[B3LYP] EuBiW2O9 (Pnma): ΔE_f = -2.37 eV per atom
[vdW-DF2] Bi7O5F11 (C2, No. 5): ΔE_f = -2.25 eV per atom
[AM05] CoGa3 (P42/mnm, No. 136): ΔE_f = -0.31 eV per atom [experiment: formation enthalpy = -0.305 eV per atom (give or take 0.023, by high-temperature direct synthesis calorimetry)]
[DFT-PBE] dysprosium arsenide (DyAs) (Fm-3m, No. 225): ΔE_f = -1.55 eV per atom [experiment: formation enthalpy = -78.1 kcal/mol, or -1.69 eV/atom (NaCl structure)]
[DFT (LDA)] pyrite-type zinc disulfide: ΔE_f = -0.47 eV per atom
[DFT-r2SCAN] 1T-ZrS2 (P-3m1): ΔE_f = -1.80 eV per atom [experiment: formation enthalpy = -135.3 kcal/mol (298 K)]
[revPBE+D3] L21 Ni2MnIn (remark: D3 may have made this false): ΔE_f = -0.11 eV per atom [experiment: formation enthalpy = -98 kJ/mol (give or take 0.021, by direct reaction calorimetry)]
[HSE06+D3] monoclinic double perovskite Sr2InNbO6: ΔE_f = -2.80 eV per atom
[DFT-r2SCAN] α-iron tetraphosphide (P21/c, No. 14): ΔE_f = -0.34 eV per atom
[PET-OMat (a learned potential that was trained on PBE), at its own relaxed structure and not DFT's] boron carbide (B4C) (Cm, No. 8): ΔE_f = -0.07 eV per atom [experiment: B4C (R-3m): formation enthalpy = -72 kJ/mol]
[DFT-r2SCAN] sulvanite copper niobium sulfide (P-43m, No. 215): ΔE_f = -0.72 eV per atom
[optB88-vdW] TaV2 Laves phase (Fd-3m, No. 227): ΔE_f = -0.10 eV per atom